First-principles data

DFT-PBEsol predicts that orthorhombic Ba<sub>3</sub>O<sub>4</sub>Sn [Pmm2] has a polycrystalline shear modulus in the Voigt-Reuss-Hill approximation of 30.82 GPa, an E<sub>Hill</sub> of 80.54 GPa, a VRH Poisson's ratio of 0.306, a polycrystalline longitudinal sound velocity of 4.141 km s⁻¹ and a transverse wave speed c<sub>T</sub> in a polycrystalline solid of 2.187 km s⁻¹. EAM (force field) predicts that tetragonal Co<sub>2</sub>PdPt [P4/mmm] has a polycrystalline shear modulus in the Voigt-Reuss-Hill approximation of 65.30 GPa, an E<sub>Hill</sub> of 177.4 GPa, an elastic stiffness c11 of 315.3 GPa, an elastic stiffness c12 of 135.0 GPa, an elastic stiffness c13 of 185.0 GPa and an elastic stiffness c33 of 238.3 GPa. PET-OMat-S (machine-learned potential) predicts that rhombohedral Nb<sub>6</sub>Pt<sub>7</sub> [R-3m] has a polycrystalline shear modulus in the Voigt-Reuss-Hill approximation of 77.95 GPa, an E<sub>Hill</sub> of 208.8 GPa, an elastic stiffness c11 of 382.8 GPa, an elastic stiffness c12 of 158.9 GPa, an elastic stiffness c13 of 119.0 GPa and an elastic stiffness c33 of 393.7 GPa. PET-OMat-S (machine-learned potential) predicts that tetragonal Hf<sub>2</sub>Rh<sub>2</sub>Zn [P4/mbm] has a polycrystalline shear modulus in the Voigt-Reuss-Hill approximation of 24.00 GPa, an E<sub>Hill</sub> of 68.07 GPa, an elastic stiffness c11 of 143.0 GPa, an elastic stiffness c12 of 131.2 GPa, an elastic stiffness c13 of 132.4 GPa and an elastic stiffness c33 of 184.2 GPa. SevenNet-l3i5 (machine-learned potential) gives tetragonal Ca<sub>6</sub>O<sub>2</sub>SiSn [P4/mmm] a polycrystalline shear modulus in the Voigt-Reuss-Hill approximation of 34.75 GPa, an E<sub>Hill</sub> of 87.68 GPa, an elastic stiffness c11 of 111.0 GPa, an elastic stiffness c12 of 32.83 GPa, an elastic stiffness c13 of 40.60 GPa and an elastic stiffness c33 of 101.6 GPa. DFT-PBEsol predicts that cubic perovskite BaO<sub>3</sub>Zr has a polycrystalline shear modulus in the Voigt-Reuss-Hill approximation of 98.02 GPa, an E<sub>Hill</sub> of 245.0 GPa, an elastic stiffness c11 of 323.8 GPa, an elastic stiffness c12 of 82.64 GPa and an elastic stiffness c44 of 85.31 GPa. Experimentally, it has a shear modulus of 103 GPa and a Young's modulus of 243 GPa. MACE-MPA-0 (machine-learned potential) gives tetragonal SeTe<sub>4</sub>Zn<sub>5</sub> [I-4] a polycrystalline shear modulus in the Voigt-Reuss-Hill approximation of 21.27 GPa, an E<sub>Hill</sub> of 55.43 GPa, an elastic stiffness c11 of 70.15 GPa, an elastic stiffness c12 of 32.08 GPa, an elastic stiffness c13 of 38.35 GPa and an elastic stiffness c33 of 63.91 GPa. PET-OMat-S (machine-learned potential) predicts that Cd2Hg5S7 [R3m] has a polycrystalline shear modulus in the Voigt-Reuss-Hill approximation of 16.46 GPa, an E<sub>Hill</sub> of 44.50 GPa, an elastic stiffness c11 of 73.21 GPa, an elastic stiffness c12 of 42.18 GPa, an elastic stiffness c13 of 34.04 GPa and an elastic stiffness c33 of 84.10 GPa.